First-principles data

Calculations on orthorhombic Al<sub>2</sub>SiCN<sub>2</sub> in Cmc2<sub>1</sub>, orthorhombic with r2SCAN yield a B<sub>0</sub> of 214 GPa.

Calculations on hexagonal Sr<sub>2</sub>CuSi<sub>3</sub> in P6/mmm, hexagonal with r2SCAN yield an average volume per atom of 23 Å³/atom.

With r2SCAN+rVV10, we obtain for trigonal SrNi<sub>2</sub>F<sub>6</sub> in P-31m, trigonal an average volume per atom of 14 Å³/atom.

With PBE, we obtain for cubic Ca<sub>7</sub>Al in Fm-3m, cubic a ΔE<sub>f</sub> of 0.0 eV per atom.

Calculations on cubic Ta<sub>6</sub>InSn in Pm-3, cubic with PBE yield a net spin moment of 0.0 Bohr magnetons per atom.

With r2SCAN+rVV10, we obtain for cubic YOsIrSi in F-43m, cubic an average volume per atom of 16 Å³/atom.

With HSE06, we obtain for rhombohedral YOF in R-3m a ΔE<sub>f</sub> of -4.0 eV per atom. Experiment gives YOF (R-3m) a formation enthalpy of -1235 kJ/mol (powder, 298 K, oxide melt drop solution calorimetry).

With r2SCAN, we obtain for kappa-phase Hf<sub>9</sub>Mo<sub>4</sub>B a net spin moment of 0.0 Bohr magnetons per atom.

Calculations on RbNaBi2O4 in C2 with r2SCAN yield a ΔE<sub>f</sub> of -1.4 eV per atom.

With r2SCAN, we obtain for hexagonal LaMnNi<sub>4</sub> in P6<sub>3</sub>/mmc, hexagonal a net spin moment of 0.8 Bohr magnetons per atom.

Calculations on orthorhombic ScNbO<sub>4</sub> in Pnc2, orthorhombic (spin polarisation off) with r2SCAN yield an average volume per atom of 12 Å³/atom.

Calculations on tetragonal Ta<sub>3</sub>NiSe in P4/mmm, tetragonal with r2SCAN+rVV10 yield a crystallographic density D<sub>x</sub> of 13.28 g/cm³, an energy above the convex hull of competing phases of 81 meV per atom, an E<sub>coh</sub> of 6.91 eV per atom and a DOS at the Fermi level of 0.53 per eV per atom.